| formula | symmetry | system | method | remark | formation energy [eV per atom] | experiment |
|---|---|---|---|---|---|---|
| hexagonal niobium monosulfide | P-6m2 | - | RPA@r²SCAN | - | -1.1 | - |
| Ir2SnPb | P-6m2 | - | PET-OMat-S (machine-learned potential) | - | 0.0 | - |
| tetragonal ordered NaSr0.5Ca0.5Sb | P-4m2 | 1/1 superlattice | PET-MAD-S 1.6 (machine-learned potential) | - | -1.0 | - |
| orthorhombic GeNiZr | Pnma | - | r2SCAN meta-GGA | - | -0.8 | - |
| A15 trivanadium silicide | Pm-3n | - | r2SCAN meta-GGA | - | -0.5 | formation enthalpy = -185.6 kJ/mol (powder, calorimetry) |
| tetragonal GdPd2Zr2 | I4/mmm | - | r2SCAN meta-GGA | - | -0.5 | - |
| orthorhombic AlGaSSe2 | Imm2 | 1/1 superlattice | DFT (PBEsol) | - | -0.7 | - |
| WN2 | P-6m2 | - | DFT (PBEsol) | - | -0.5 | - |
| orthorhombic CoCu2 | Cmcm | - | MACE-MPA-0 (machine-learned potential) | - | 0.2 | - |
| trigonal ordered Hf0.5Zr0.5SeTe | P3m1 | 1/1 superlattice | r²SCAN+D3(BJ) | - | -1.3 | - |
| Li2WS3 | R-3c | - | HSE06 hybrid DFT | doubtful: it includes the strain energy of another functional's geometry | -0.8 | - |
| rhombohedral ordered Mg2Zn1.5Cd1.5Co | R-3m | 1/1 superlattice | HSE06 hybrid DFT | doubtful: it includes the strain energy of another functional's geometry | 0.0 | - |
| orthorhombic Ge4MoV | Cmmm | 1/1 superlattice | optPBE-vdW | - | -0.1 | - |
| orthorhombic AgAuBi2CuIn | Pmm2 | 1/1 superlattice | PBEsol+D3 | - | 0.1 | - |
| tetragonal LaPd2Zr2 | I4/mmm | - | PET-OMat-S (machine-learned potential) | - | -0.5 | - |
| orthorhombic C2Ge2PbSn | Pmm2 | 2/2 superlattice | r2SCAN meta-GGA | doubtful: it includes the strain energy of another functional's geometry | 0.8 | - |